First-principles data

K2AgMnF6 (space group Fm-3m)
functional: SCAN
magnetization M: 0.40 μB/atom

Fe3Ni4Pt (space group I4/mmm)
functional: DFT-r2SCAN
magnetization M: 1.49 μB/atom

FeCoNi (space group Imm2), +2% uniaxial strain along [100], other dimensions held
functional: DFT-PBEsol
magnetization M: 1.60 μB/atom
experimental value: unstrained Fe0.333Co0.333Ni0.333 (alloy, Fm-3m): saturation moment per atom 1.702 μB (5 K, SQUID magnetometry)

WVS2Te2 (space group P3m1)
functional: DFT (LDA)
magnetization M: 0.10 μB/atom

HfTi2TaO8 (space group Pmmm)
functional: DFT-PBE
magnetization M: 0.05 μB/atom

CrNi3 (space group R-3m), -1.2% biaxial strain in the (0001) plane
functional: DFT-PBE
magnetization M: 0.30 μB/atom

B2 CoFe (space group Pm-3m)
functional: DFT-r2SCAN
magnetization M: 2.38 μB/atom
experimental value: saturation moment per atom 2.42 μB (magnetization)

Lu4Co7Ni3Ga4 (space group R-3m)
functional: DFT-PBE
magnetization M: 0.29 μB/atom

Mn2NiGaN (space group P4/mmm), +3.6% shear strain between [001] and [100]
functional: DFT-PBEsol
magnetization M: 0.66 μB/atom

WTi2ReS8 (space group P-6m2), -0.8% biaxial strain in the (0001) plane
functional: DFT-PBE
remark: doubtful: the cells may be in different spin or electronic states, so their differences needn't come from the stated change
magnetization M: 0.00 μB/atom

L10 NiFe (space group P4/mmm), -1% biaxial strain in the (001) plane
functional: DFT-r2SCAN
magnetization M: 1.74 μB/atom
experimental value: unstrained Fe0.5Ni0.5 (alloy, Fm-3m): saturation moment per atom 1.69 μB (experimental value quoted from Swartzendruber et al.)

VSTe (space group P3m1)
functional: rVV10
magnetization M: 0.34 μB/atom